How well do first-principles methods describe Cs2NaFe(CN)6 (P21/c)?

Volume. In the lab it is 19.83 Å³/atom (diffraction). Calculations give 19.63 Å³/atom with r²SCAN.